Relaxed structures from a DFT study of Cd on B's site in BN (F-43m)

They can include metastable forms and reference structures, such as a clean host or a free molecule. Learned potentials proposed many of the starting structures, and made any amorphous part.

A periodic cell (B139CdN140, charge +1, atomic moments summing to 1.6 μB), relaxed in r2SCAN with forces of up to 0.25 eV/Å left:
280
Lattice="0 -10.829 -7.2194 10.829 7.2194 0 7.2194 0 10.829" pbc="T T T"
N 2.754 -8.075 -6.307
N 1.118 -9.697 -6.099
N 9.719 -4.745 -6.097
B 3.635 -9.014 -5.403
B 1.818 -7.19 -5.406
B 5.415 -7.22 -5.412
B 7.195 -5.426 -5.405
B 8.973 -3.621 -5.369
B 10.838 -1.739 -5.363
N 2.747 -9.914 -4.47
N 0.913 -8.072 -4.469
N 4.521 -8.118 -4.503
N 2.718 -6.306 -4.51
N 6.31 -6.323 -4.504
N 4.519 -4.511 -4.515
N 8.083 -4.524 -4.474
N 6.319 -2.704 -4.515
N 9.928 -2.707 -4.512
B 1.813 -9.009 -3.585
B 3.614 -7.215 -3.607
B 7.218 -7.225 -3.602
B 1.808 -5.414 -3.612
B 5.413 -5.413 -3.607
B 9.014 -5.428 -3.584
B 3.618 -3.613 -3.616
B 7.202 -3.602 -3.594
B 10.826 -3.609 -3.603
B 9.017 -1.797 -3.606
B 10.822 0.025 -3.589
N 2.711 -8.111 -2.699
N 6.318 -8.124 -2.702
N 4.514 -6.316 -2.709
N 8.117 -6.324 -2.696
N 2.718 -4.522 -2.715
N 6.313 -4.508 -2.705
N 9.923 -4.513 -2.705
N 4.526 -2.714 -2.715
N 8.118 -2.703 -2.705
N 11.728 -2.703 -2.709
N 6.316 -0.902 -2.708
N 9.921 -0.896 -2.705
N 8.117 0.901 -2.708
N 11.731 0.916 -2.698
B 3.609 -9.02 -1.805
B 5.416 -7.213 -1.809
B 3.616 -5.418 -1.805
B 7.217 -5.409 -1.805
B 10.831 -5.416 -1.803
B 1.819 -3.639 -1.816
B 5.418 -3.613 -1.802
B 9.022 -3.605 -1.802
B 12.629 -3.609 -1.808
B 3.637 -1.822 -1.815
B 7.217 -1.801 -1.802
B 10.824 -1.799 -1.803
B 5.416 0 -1.806
B 9.017 0.002 -1.802
B 12.631 0.009 -1.799
B 7.215 1.802 -1.807
B 10.824 1.808 -1.8
N 1.125 -1.145 -1.108
N 4.506 -8.111 -0.912
N 8.126 -8.123 -0.903
N 2.706 -6.311 -0.903
N 6.321 -6.306 -0.915
N 9.928 -6.317 -0.904
N 4.524 -4.521 -0.903
N 8.122 -4.509 -0.904
N 11.731 -4.51 -0.905
N 2.761 -2.764 -0.911
N 6.317 -2.708 -0.902
N 9.925 -2.703 -0.904
N 13.525 -2.703 -0.915
N 4.516 -0.907 -0.903
N 8.118 -0.901 -0.9
N 11.725 -0.896 -0.905
N 6.314 0.9 -0.902
N 9.921 0.904 -0.902
N 8.115 2.701 -0.903
N 11.731 2.705 -0.901
N 9.926 4.499 -0.899
B 5.406 -9.008 -0.024
B 3.604 -7.21 -0.004
B 7.223 -7.196 -0.023
B 5.42 -5.413 -0.006
B 9.029 -5.409 -0.003
B 12.633 -5.415 -0.003
B 3.632 -3.634 0.004
B 7.222 -3.608 0.001
B 10.829 -3.606 -0.003
B 14.419 -3.608 -0.022
B 1.863 -1.877 -0.023
B 5.418 -1.809 0.004
B 9.023 -1.802 0.002
B 12.625 -1.799 -0.008
B 3.617 -0.005 0.001
B 7.216 -0.002 0.003
B 10.822 0.003 0
B 5.41 1.799 -0.001
B 9.017 1.799 0.001
B 12.632 1.804 0.003
B 7.195 3.586 -0.004
B 10.826 3.596 0.005
B 8.967 5.352 0.015
N 6.31 -8.065 0.849
N 4.505 -6.301 0.894
N 8.126 -6.309 0.896
N 11.731 -6.316 0.898
N 2.708 -4.515 0.905
N 6.319 -4.512 0.9
N 9.929 -4.507 0.898
N 13.533 -4.511 0.898
N 4.518 -2.713 0.906
N 8.122 -2.706 0.902
N 11.731 -2.703 0.898
N 15.296 -2.693 0.855
N 2.71 -0.906 0.9
N 6.316 -0.905 0.906
N 9.925 -0.901 0.903
N 13.522 -0.891 0.892
N 4.511 0.899 0.906
N 8.117 0.9 0.906
N 11.725 0.905 0.902
N 6.305 2.695 0.905
N 9.919 2.7 0.907
N 8.074 4.463 0.915
N 11.729 4.498 0.905
B 7.187 -8.959 1.746
B 5.401 -7.189 1.789
B 9.031 -7.209 1.796
B 7.224 -5.409 1.801
B 10.832 -5.409 1.797
B 5.419 -3.612 1.809
B 9.027 -3.606 1.803
B 12.632 -3.606 1.799
B 16.193 -3.576 1.752
B 3.616 -1.813 1.811
B 7.222 -1.806 1.807
B 10.829 -1.803 1.803
B 14.413 -1.785 1.79
B 5.417 -0.005 1.81
B 9.023 -0.002 1.807
B 12.625 0.008 1.802
B 7.212 1.794 1.809
B 10.826 1.801 1.809
B 14.432 1.81 1.807
B 9.01 3.579 1.82
B 12.635 3.599 1.812
B 1.856 0.01 1.857
B 10.81 5.347 1.864
N 6.105 -9.689 2.499
N 8.122 -8.109 2.704
N 6.316 -6.309 2.702
N 9.934 -6.31 2.702
N 4.511 -4.512 2.707
N 8.126 -4.51 2.705
N 11.735 -4.51 2.702
N 15.341 -4.507 2.711
N 6.321 -2.71 2.709
N 9.929 -2.706 2.705
N 13.534 -2.701 2.701
N 4.515 -0.907 2.713
N 8.123 -0.904 2.709
N 11.731 -0.9 2.705
N 15.287 -0.842 2.696
N 6.315 0.896 2.713
N 9.925 0.899 2.71
N 13.52 0.917 2.707
N 8.112 2.692 2.717
N 11.726 2.705 2.714
N 13.535 4.509 2.709
N 11.726 6.317 2.711
N 9.914 4.459 2.759
Cd 7.212 -10.824 3.591
B 9.079 -8.961 3.618
B 7.22 -7.205 3.605
B 10.853 -7.196 3.602
B 5.413 -5.41 3.61
B 9.03 -5.409 3.604
B 12.639 -5.408 3.605
B 7.223 -3.611 3.609
B 10.834 -3.608 3.603
B 14.433 -3.605 3.606
B 5.419 -1.812 3.612
B 9.027 -1.807 3.609
B 12.633 -1.8 3.606
B 16.184 -1.734 3.571
B 3.63 -0.006 3.631
B 7.22 -0.007 3.613
B 10.83 -0.001 3.61
B 14.415 0.028 3.605
B 5.421 1.802 3.617
B 9.023 1.794 3.618
B 12.627 1.808 3.611
B 10.828 3.585 3.635
B 14.439 3.606 3.612
B 12.638 5.408 3.616
N 8.126 -6.312 4.508
N 11.745 -6.307 4.511
N 6.318 -4.512 4.511
N 9.934 -4.512 4.506
N 13.538 -4.51 4.511
N 4.512 -2.711 4.511
N 8.126 -2.711 4.511
N 11.736 -2.707 4.506
N 15.339 -2.705 4.503
N 6.318 -0.907 4.515
N 9.93 -0.905 4.511
N 13.535 -0.896 4.508
N 17.146 -0.885 4.507
N 4.521 0.903 4.523
N 8.122 0.896 4.515
N 11.731 0.902 4.513
N 15.336 0.911 4.512
N 9.926 2.692 4.526
N 13.534 2.707 4.513
N 11.732 4.508 4.517
N 13.538 6.315 4.515
B 7.219 -5.416 5.409
B 10.838 -5.407 5.41
B 5.413 -3.612 5.413
B 9.029 -3.616 5.405
B 12.636 -3.606 5.411
B 7.221 -1.811 5.412
B 10.836 -1.807 5.406
B 14.435 -1.798 5.411
B 5.42 -0.003 5.419
B 9.028 -0.005 5.413
B 12.636 0 5.41
B 16.236 0.011 5.417
B 7.224 1.802 5.416
B 10.83 1.797 5.42
B 14.436 1.808 5.416
B 9.028 3.603 5.42
B 12.636 3.608 5.417
B 14.44 5.409 5.415
N 8.125 -4.524 6.305
N 6.317 -2.712 6.313
N 9.937 -2.717 6.304
N 8.126 -0.909 6.313
N 11.741 -0.904 6.306
N 15.339 -0.899 6.315
N 6.319 0.903 6.317
N 9.931 0.896 6.318
N 13.534 0.903 6.316
N 17.143 0.909 6.319
N 11.732 2.706 6.316
N 15.338 2.709 6.317
N 13.536 4.511 6.317
N 15.34 6.315 6.314
B 7.216 -3.634 7.197
B 9.037 -1.822 7.193
B 12.639 -1.803 7.213
B 7.223 -0.003 7.214
B 10.849 -0.003 7.202
B 14.435 0.003 7.219
B 9.029 1.804 7.217
B 12.635 1.806 7.217
B 16.235 1.806 7.219
B 10.832 3.61 7.216
B 14.437 3.609 7.218
B 16.241 5.411 7.216
N 8.134 -2.76 8.074
N 6.324 -0.9 8.12
N 9.972 -0.92 8.08
N 8.118 0.897 8.121
N 11.735 0.902 8.12
N 9.928 2.707 8.119
N 13.536 2.707 8.12
N 17.142 2.702 8.12
N 15.341 4.512 8.122
B 7.242 -1.871 8.969
B 9.076 -0.026 8.974
B 10.834 1.808 9.018
B 12.634 3.611 9.017
B 16.236 3.601 9.02
B 14.435 5.413 9.018
N 9.93 0.898 9.931
N 11.735 2.709 9.923
N 13.533 4.511 9.923

A periodic cell (B139CdN140, charge +2, atomic moments summing to 2.5 μB), relaxed in r2SCAN with forces of up to 0.17 eV/Å left:
280
Lattice="0 -10.829 -7.2194 10.829 7.2194 0 7.2194 0 10.829" pbc="T T T"
N 2.754 -8.076 -6.305
N 1.122 -9.702 -6.092
N 9.702 -4.733 -6.095
B 3.636 -9.014 -5.401
B 1.818 -7.192 -5.404
B 5.416 -7.22 -5.413
B 7.193 -5.426 -5.402
B 8.964 -3.616 -5.354
B 10.84 -1.742 -5.353
N 2.752 -9.915 -4.465
N 0.914 -8.074 -4.466
N 4.522 -8.119 -4.504
N 2.716 -6.307 -4.509
N 6.31 -6.322 -4.504
N 4.518 -4.51 -4.515
N 8.079 -4.524 -4.469
N 6.318 -2.705 -4.512
N 9.928 -2.707 -4.507
B 1.815 -9.011 -3.582
B 3.613 -7.216 -3.607
B 7.218 -7.225 -3.602
B 1.806 -5.414 -3.611
B 5.411 -5.413 -3.606
B 9.013 -5.426 -3.58
B 3.617 -3.612 -3.616
B 7.198 -3.601 -3.586
B 10.826 -3.61 -3.598
B 9.015 -1.795 -3.599
B 10.821 0.026 -3.585
N 2.711 -8.113 -2.698
N 6.319 -8.124 -2.702
N 4.513 -6.317 -2.707
N 8.118 -6.323 -2.696
N 2.717 -4.52 -2.713
N 6.311 -4.51 -2.701
N 9.924 -4.514 -2.704
N 4.525 -2.713 -2.714
N 8.118 -2.703 -2.703
N 11.729 -2.704 -2.707
N 6.318 -0.902 -2.708
N 9.923 -0.896 -2.703
N 8.118 0.902 -2.708
N 11.732 0.915 -2.696
B 3.609 -9.023 -1.804
B 5.416 -7.215 -1.809
B 3.614 -5.418 -1.804
B 7.218 -5.409 -1.801
B 10.829 -5.418 -1.8
B 1.817 -3.637 -1.818
B 5.418 -3.611 -1.799
B 9.022 -3.606 -1.799
B 12.628 -3.612 -1.807
B 3.638 -1.818 -1.818
B 7.219 -1.8 -1.8
B 10.823 -1.8 -1.801
B 5.419 0 -1.808
B 9.018 0.003 -1.8
B 12.631 0.006 -1.797
B 7.216 1.8 -1.807
B 10.823 1.808 -1.801
N 1.125 -1.13 -1.129
N 4.507 -8.113 -0.91
N 8.125 -8.122 -0.902
N 2.706 -6.312 -0.901
N 6.319 -6.308 -0.911
N 9.927 -6.318 -0.902
N 4.522 -4.52 -0.902
N 8.123 -4.51 -0.902
N 11.729 -4.512 -0.905
N 2.754 -2.754 -0.916
N 6.318 -2.706 -0.9
N 9.926 -2.705 -0.903
N 13.524 -2.705 -0.914
N 4.516 -0.906 -0.904
N 8.12 -0.9 -0.9
N 11.726 -0.898 -0.903
N 6.314 0.9 -0.903
N 9.922 0.906 -0.901
N 8.116 2.703 -0.904
N 11.732 2.708 -0.902
N 9.927 4.508 -0.901
B 5.403 -9.011 -0.027
B 3.604 -7.212 -0.002
B 7.227 -7.196 -0.021
B 5.421 -5.411 -0.001
B 9.029 -5.409 -0.001
B 12.629 -5.417 -0.004
B 3.633 -3.631 0.007
B 7.222 -3.607 0.002
B 10.827 -3.608 -0.001
B 14.412 -3.616 -0.026
B 1.864 -1.866 -0.014
B 5.419 -1.807 0.004
B 9.023 -1.804 0.002
B 12.623 -1.802 -0.005
Cd 0.004 0.001 0.003
B 3.62 -0.003 -0.001
B 7.218 -0.002 0.002
B 10.822 0.002 0.002
B 5.412 1.799 -0.003
B 9.018 1.8 0.001
B 12.632 1.804 0.004
B 7.194 3.583 -0.006
B 10.826 3.598 0.002
B 8.962 5.353 0.009
N 6.305 -8.076 0.857
N 4.506 -6.305 0.897
N 8.126 -6.313 0.899
N 11.731 -6.318 0.9
N 2.708 -4.512 0.905
N 6.319 -4.511 0.903
N 9.929 -4.51 0.9
N 13.532 -4.514 0.897
N 4.516 -2.711 0.906
N 8.122 -2.707 0.903
N 11.73 -2.705 0.899
N 15.295 -2.694 0.856
N 2.71 -0.901 0.901
N 6.316 -0.903 0.904
N 9.925 -0.902 0.903
N 13.523 -0.893 0.895
N 4.511 0.9 0.906
N 8.119 0.901 0.904
N 11.726 0.906 0.902
N 6.306 2.695 0.905
N 9.921 2.705 0.906
N 8.076 4.466 0.915
N 11.727 4.51 0.9
B 7.21 -8.963 1.744
B 16.182 -3.601 1.742
B 5.403 -7.19 1.792
B 9.033 -7.21 1.796
B 7.223 -5.409 1.802
B 10.831 -5.41 1.799
B 5.42 -3.61 1.809
B 9.025 -3.608 1.803
B 12.629 -3.608 1.798
B 3.619 -1.813 1.813
B 7.221 -1.806 1.806
B 10.826 -1.804 1.804
B 14.409 -1.79 1.79
B 5.418 -0.006 1.809
B 9.023 -0.003 1.806
B 12.623 0.007 1.804
B 7.214 1.794 1.808
B 10.825 1.801 1.809
B 14.434 1.811 1.809
B 9.009 3.58 1.82
B 12.637 3.602 1.813
B 1.863 0.012 1.866
B 10.818 5.354 1.866
N 6.092 -9.703 2.484
N 8.121 -8.119 2.709
N 6.315 -6.313 2.704
N 9.932 -6.314 2.703
N 4.511 -4.511 2.708
N 8.124 -4.513 2.706
N 11.735 -4.511 2.703
N 15.338 -4.51 2.708
N 6.32 -2.709 2.709
N 9.928 -2.707 2.706
N 13.535 -2.704 2.701
N 4.515 -0.906 2.713
N 8.122 -0.904 2.708
N 11.73 -0.901 2.705
N 15.297 -0.857 2.693
N 6.316 0.897 2.711
N 9.925 0.901 2.709
N 13.525 0.914 2.707
N 8.114 2.694 2.716
N 11.728 2.707 2.711
N 13.535 4.511 2.708
N 11.728 6.319 2.712
N 9.913 4.467 2.753
B 9.084 -8.964 3.622
B 7.219 -7.207 3.607
B 10.854 -7.195 3.603
B 5.411 -5.41 3.609
B 9.029 -5.41 3.603
B 12.637 -5.41 3.604
B 7.221 -3.611 3.608
B 10.831 -3.609 3.603
B 14.427 -3.607 3.607
B 5.419 -1.811 3.612
B 9.025 -1.806 3.607
B 12.63 -1.8 3.606
B 16.182 -1.742 3.601
B 3.634 -0.007 3.635
B 7.221 -0.006 3.611
B 10.829 0 3.61
B 14.414 0.028 3.614
B 5.422 1.802 3.616
B 9.024 1.794 3.617
B 12.629 1.81 3.614
B 10.832 3.586 3.636
B 14.44 3.607 3.613
B 12.639 5.406 3.62
N 8.126 -6.317 4.509
N 11.745 -6.306 4.512
N 6.317 -4.514 4.51
N 9.931 -4.513 4.507
N 13.539 -4.511 4.512
N 4.511 -2.71 4.511
N 8.124 -2.71 4.51
N 11.736 -2.708 4.506
N 15.339 -2.707 4.508
N 6.318 -0.907 4.515
N 9.929 -0.904 4.511
N 13.537 -0.898 4.508
N 17.148 -0.897 4.51
N 4.523 0.902 4.525
N 8.122 0.896 4.516
N 11.732 0.903 4.512
N 15.337 0.908 4.513
N 9.926 2.695 4.524
N 13.535 2.709 4.514
N 11.732 4.509 4.516
N 13.538 6.314 4.515
B 7.216 -5.417 5.408
B 10.835 -5.407 5.411
B 5.412 -3.613 5.41
B 9.027 -3.615 5.403
B 12.633 -3.605 5.412
B 7.22 -1.811 5.41
B 10.836 -1.806 5.403
B 14.43 -1.795 5.419
B 5.419 -0.006 5.417
B 9.029 -0.004 5.411
B 12.638 0.004 5.41
B 16.235 0.012 5.42
B 7.224 1.803 5.414
B 10.833 1.8 5.419
B 14.436 1.81 5.417
B 9.028 3.605 5.42
B 12.636 3.608 5.419
B 14.438 5.407 5.414
N 8.125 -4.524 6.304
N 6.315 -2.713 6.313
N 9.936 -2.716 6.303
N 8.126 -0.908 6.315
N 11.744 -0.904 6.304
N 15.34 -0.9 6.316
N 6.318 0.903 6.318
N 9.931 0.899 6.317
N 13.538 0.904 6.315
N 17.143 0.906 6.319
N 11.733 2.706 6.318
N 15.34 2.709 6.317
N 13.536 4.511 6.318
N 15.338 6.313 6.315
B 7.213 -3.636 7.192
B 9.039 -1.821 7.189
B 12.64 -1.801 7.214
B 7.222 -0.003 7.208
B 10.856 0.002 7.195
B 14.435 0.004 7.221
B 9.033 1.808 7.212
B 12.638 1.807 7.218
B 16.235 1.805 7.219
B 10.832 3.611 7.217
B 14.435 3.607 7.216
B 16.237 5.405 7.209
N 8.135 -2.756 8.073
N 6.32 -0.902 8.118
N 9.975 -0.918 8.074
N 8.121 0.897 8.12
N 11.736 0.904 8.118
N 9.928 2.706 8.121
N 13.537 2.707 8.121
N 17.142 2.705 8.118
N 15.34 4.511 8.12
B 7.232 -1.869 8.961
B 9.085 -0.017 8.963
B 10.839 1.81 9.016
B 12.634 3.609 9.017
B 16.234 3.6 9.018
B 14.429 5.408 9.014
N 9.93 0.899 9.929
N 11.734 2.709 9.924
N 13.535 4.509 9.923

A periodic cell (B63CdN64, charge +2, net moment 3 μB), relaxed in HSE06:
128
Lattice="-7.2194 0 7.2194 0 7.2194 7.2194 -7.2194 7.2194 0" pbc="T T T"
B -3.61 3.609 0.01
Cd -7.219 7.219 0.006
B -3.616 1.811 1.811
B -5.409 3.603 1.811
B -1.811 3.615 1.811
B -3.603 5.407 1.811
N -2.707 2.707 2.706
N -4.512 4.511 2.706
N -6.32 6.319 2.706
N -8.118 8.119 2.706
B -3.609 0.013 3.611
B -5.407 1.811 3.603
B -1.81 1.811 3.616
B -7.206 3.609 3.612
B -3.61 3.609 3.609
B -0.013 3.609 3.612
B -9.028 5.41 3.631
B -5.409 5.407 3.616
B -1.812 5.407 3.603
B -7.219 7.219 3.62
B -3.61 7.205 3.611
B -5.411 9.028 3.63
N -4.511 2.707 4.51
N -6.314 4.511 4.511
N -2.708 4.511 4.51
N -8.121 6.316 4.513
N -4.513 6.313 4.511
N -9.926 8.124 4.511
N -6.317 8.121 4.513
N -8.124 9.926 4.511
B -5.358 0.003 5.358
B -3.603 1.811 5.408
B -7.217 1.86 5.358
B -9.028 3.627 5.414
B -5.407 3.616 5.408
B -1.812 3.602 5.408
B -10.81 5.409 5.414
B -7.216 5.417 5.418
B -3.617 5.407 5.408
B -0.002 5.358 5.358
B -9.022 7.221 5.418
B -5.417 7.216 5.418
B -1.861 7.216 5.358
B -7.222 9.021 5.418
B -3.628 9.029 5.414
B -5.41 10.81 5.414
N -6.319 2.709 6.318
N -8.121 4.514 6.317
N -4.512 4.512 6.312
N -9.925 6.317 6.316
N -6.316 6.316 6.316
N -2.709 6.318 6.317
N -11.729 8.119 6.317
N -8.122 8.121 6.316
N -4.514 8.121 6.316
N -9.926 9.926 6.312
N -6.318 9.924 6.317
N -8.12 11.729 6.318
B -5.358 1.86 7.219
B -7.219 3.621 7.22
B -3.61 3.609 7.203
B -9.022 5.416 7.223
B -5.416 5.417 7.218
B -1.861 5.358 7.219
B -10.818 7.219 7.22
B -7.219 7.219 7.22
B -3.621 7.219 7.22
B -9.022 9.021 7.218
B -5.417 9.021 7.223
B -7.22 10.817 7.221
N -8.118 2.708 8.117
N -9.926 4.512 8.123
N -6.316 4.514 8.121
N -11.73 6.319 8.117
N -8.121 6.317 8.121
N -4.514 6.316 8.121
N -9.925 8.121 8.121
N -6.317 8.121 8.121
N -2.708 8.119 8.117
N -8.122 9.924 8.121
N -4.512 9.926 8.123
N -11.699 9.958 8.133
N -9.959 11.699 8.133
N -6.32 11.729 8.117
N -13.319 8.338 8.333
N -8.339 13.318 8.333
B -5.412 3.629 9.031
B -7.222 5.416 9.023
B -3.629 5.411 9.03
B -9.022 7.216 9.023
B -5.416 7.222 9.023
B -10.809 9.026 9.03
B -7.216 9.021 9.023
B -9.027 10.808 9.031
B -12.577 7.222 9.08
B -14.433 9.081 9.081
B -7.225 12.575 9.081
B -9.081 14.435 9.08
N -8.124 4.512 9.926
N -9.927 6.314 9.925
N -6.317 6.317 9.924
N -8.122 8.121 9.924
N -4.512 8.124 9.925
N -9.926 9.925 9.928
N -6.314 9.926 9.926
N -11.732 11.732 9.928
N -11.699 8.13 9.958
N -13.529 9.959 9.959
N -8.129 11.697 9.959
N -9.959 13.527 9.958
B -5.412 5.411 10.812
B -7.219 7.219 10.817
B -9.027 9.027 10.812
B -10.829 10.828 10.831
N -8.12 6.319 11.728
N -9.956 8.131 11.702
N -6.319 8.119 11.728
N -11.731 9.927 11.733
N -8.13 9.954 11.703
N -13.527 11.703 11.703
N -9.927 11.73 11.733
N -11.702 13.526 11.702
N -8.336 8.335 13.316
N -13.321 13.322 13.316
N -9.957 9.956 13.531
N -11.701 11.701 13.531
B -9.082 9.082 14.435
B -12.576 12.575 14.435

A periodic cell (B63CdN64, charge +1, net moment 2 μB), relaxed in HSE06 with forces of up to 0.14 eV/Å left:
128
Lattice="-7.2194 0 7.2194 0 7.2194 7.2194 -7.2194 7.2194 0" pbc="T T T"
B -3.61 3.609 0.002
B -3.616 1.809 1.81
B -5.41 3.602 1.81
B -1.809 3.616 1.81
B -3.603 5.409 1.81
N -2.708 2.708 2.707
N -4.512 4.511 2.707
N -6.319 6.318 2.706
N -8.119 8.119 2.706
B -3.611 0.006 3.611
B -5.415 1.804 3.612
B -1.81 1.81 3.615
B -7.213 3.607 3.611
B -3.61 3.609 3.611
B -0.006 3.611 3.611
B -9.028 5.409 3.626
B -5.409 5.408 3.615
B -1.804 5.414 3.612
B -7.219 7.219 3.617
B -3.608 7.212 3.611
B -5.41 9.029 3.626
N -4.513 2.706 4.512
N -6.315 4.512 4.511
N -2.707 4.512 4.512
N -8.122 6.316 4.511
N -4.513 6.315 4.511
N -9.926 8.123 4.511
N -6.317 8.121 4.511
N -8.123 9.925 4.511
B -3.606 1.806 5.411
B -9.031 3.624 5.411
B -5.413 3.613 5.411
B -1.807 3.605 5.411
B -10.814 5.406 5.411
B -7.218 5.415 5.417
B -3.613 5.412 5.411
B -9.023 7.22 5.417
B -5.415 7.217 5.417
B -7.221 9.022 5.417
B -3.624 9.031 5.411
B -5.407 10.813 5.411
N -6.321 2.711 6.319
N -8.122 4.515 6.315
N -4.513 4.513 6.313
N -9.924 6.316 6.315
N -6.317 6.317 6.316
N -2.71 6.321 6.319
N -11.729 8.117 6.319
N -8.121 8.121 6.316
N -4.514 8.121 6.315
N -9.926 9.925 6.313
N -6.316 9.923 6.315
N -8.117 11.727 6.319
B -5.364 1.855 7.218
B -7.221 3.619 7.221
B -3.61 3.609 7.205
B -9.023 5.416 7.223
B -5.416 5.417 7.219
B -1.855 5.363 7.218
B -10.821 7.217 7.221
B -7.219 7.219 7.221
B -3.618 7.22 7.221
B -9.022 9.021 7.219
B -5.415 9.022 7.223
B -7.218 10.819 7.221
N -8.121 2.714 8.118
N -9.925 4.513 8.123
N -6.316 4.515 8.121
N -11.725 6.316 8.118
N -8.121 6.317 8.121
N -4.515 6.316 8.121
N -9.924 8.121 8.121
N -6.317 8.12 8.121
N -2.713 8.121 8.117
N -8.122 9.922 8.121
N -4.513 9.925 8.123
N -11.701 9.957 8.129
N -9.957 11.7 8.129
N -6.317 11.723 8.118
N -13.322 8.338 8.338
N -8.336 13.319 8.338
B -5.412 3.628 9.029
B -7.221 5.417 9.026
B -3.628 5.411 9.029
B -9.021 7.217 9.025
B -5.417 7.221 9.025
B -10.811 9.027 9.029
B -7.217 9.02 9.026
B -9.027 10.81 9.029
B -7.215 1.861 9.073
B -12.58 7.221 9.071
B -1.858 7.216 9.071
B -7.224 12.577 9.073
N -8.124 4.514 9.927
N -9.925 6.315 9.927
N -6.317 6.316 9.925
N -8.122 8.121 9.925
N -4.514 8.123 9.927
N -9.926 9.926 9.924
N -6.315 9.923 9.927
N -11.731 11.731 9.924
N -11.701 8.128 9.953
N -13.53 9.958 9.955
N -8.127 11.699 9.955
N -9.956 13.529 9.954
B -5.41 5.409 10.816
B -7.219 7.219 10.828
B -9.028 9.028 10.816
B -10.829 10.829 10.829
N -8.116 6.322 11.734
N -9.961 8.128 11.697
N -6.323 8.116 11.734
N -11.732 9.925 11.728
N -8.128 9.961 11.696
N -13.53 11.696 11.696
N -9.926 11.731 11.728
N -11.697 13.528 11.697
B -9.071 7.247 12.59
B -7.249 9.073 12.589
B -14.409 12.584 12.589
B -12.587 14.41 12.59
N -8.337 8.34 13.346
N -13.322 13.318 13.347
N -9.966 9.966 13.531
N -11.692 11.692 13.531
Cd -7.218 7.218 14.433
B -9.081 9.082 14.412
B -12.577 12.575 14.412

A periodic cell (B63CdN64, charge -1), relaxed in HSE06:
128
Lattice="-7.2194 0 7.2194 0 7.2194 7.2194 -7.2194 7.2194 0" pbc="T T T"
N -2.706 2.706 2.705
N -4.513 4.513 2.705
N -6.32 6.32 2.711
N -8.118 8.117 2.711
B -3.61 3.609 3.61
B -5.418 5.417 3.61
B -7.219 7.219 3.609
B -9.021 9.021 3.61
N -4.513 2.706 4.512
N -6.316 4.513 4.512
N -2.706 4.512 4.512
N -8.123 6.315 4.514
N -4.513 6.315 4.512
N -9.925 8.122 4.512
N -6.316 8.122 4.514
N -8.123 9.925 4.512
B -5.418 3.608 5.418
B -7.219 5.413 5.415
B -3.609 5.417 5.418
B -9.025 7.219 5.415
B -5.414 7.219 5.415
B -10.83 9.02 5.418
B -7.219 9.024 5.415
B -9.021 10.829 5.418
N -6.321 2.711 6.32
N -8.123 4.514 6.315
N -4.513 4.513 6.315
N -9.924 6.315 6.315
N -6.317 6.317 6.317
N -2.712 6.32 6.319
N -11.727 8.117 6.32
N -8.121 8.121 6.317
N -4.515 8.123 6.315
N -9.926 9.925 6.315
N -6.315 9.923 6.315
N -8.118 11.726 6.32
B -7.219 3.608 7.221
B -9.025 5.413 7.221
B -5.414 5.413 7.22
B -10.83 7.219 7.22
B -7.219 7.219 7.22
B -3.608 7.219 7.22
B -9.025 9.024 7.22
B -5.414 9.024 7.22
B -10.829 10.828 7.225
B -7.219 10.83 7.22
B -12.594 9.064 7.263
B -9.064 12.593 7.263
N -8.118 2.711 8.117
N -9.926 4.512 8.122
N -6.316 4.515 8.122
N -11.727 6.32 8.117
N -8.121 6.317 8.12
N -4.515 6.315 8.122
N -9.924 8.123 8.122
N -6.318 8.121 8.12
N -2.712 8.117 8.117
N -8.123 9.923 8.122
N -4.513 9.925 8.122
N -11.694 9.963 8.123
N -9.963 11.694 8.122
N -6.321 11.726 8.117
N -13.329 8.329 8.331
N -8.329 13.327 8.331
B -9.021 3.608 9.022
B -10.83 5.417 9.022
B -7.219 5.413 9.026
B -9.025 7.219 9.026
B -5.414 7.219 9.026
B -10.82 9.03 9.032
B -7.219 9.024 9.026
B -3.609 9.021 9.022
B -12.628 10.838 9.032
B -9.031 10.819 9.032
B -5.418 10.829 9.022
B -10.838 12.627 9.032
B -12.595 7.261 9.065
B -14.397 9.063 9.065
B -7.261 12.595 9.064
B -9.063 14.396 9.065
N -8.123 4.513 9.925
N -9.925 6.315 9.925
N -6.316 6.315 9.923
N -8.123 8.123 9.923
N -4.513 8.122 9.925
N -9.927 9.927 9.926
N -6.316 9.925 9.925
N -11.731 11.73 9.926
N -11.694 8.123 9.963
N -13.534 9.964 9.963
N -8.123 11.694 9.963
N -9.964 13.534 9.963
B -9.021 5.417 10.831
B -10.829 7.225 10.83
B -7.219 7.219 10.831
B -12.627 9.03 10.839
B -9.031 9.03 10.821
B -5.418 9.02 10.831
B -14.433 10.828 10.83
B -10.829 10.829 10.83
B -7.225 10.829 10.83
B -12.627 12.626 10.821
B -9.031 12.627 10.839
B -10.828 14.432 10.83
N -8.118 6.32 11.726
N -9.963 8.123 11.693
N -6.321 8.117 11.726
N -11.731 9.927 11.73
N -8.124 9.963 11.693
N -13.534 11.694 11.693
N -9.927 11.73 11.73
N -11.694 13.534 11.693
B -9.065 7.262 12.595
B -10.838 9.031 12.628
B -7.262 9.064 12.595
B -12.627 10.819 12.628
B -9.031 10.838 12.629
B -14.396 12.593 12.595
B -10.819 12.626 12.628
B -12.593 14.395 12.595
N -8.333 8.334 13.326
N -13.325 13.323 13.326
N -9.965 9.964 13.533
N -11.694 11.693 13.533
Cd -7.219 7.219 14.432
B -9.064 9.063 14.397
B -10.829 10.829 14.433
B -12.595 12.594 14.397
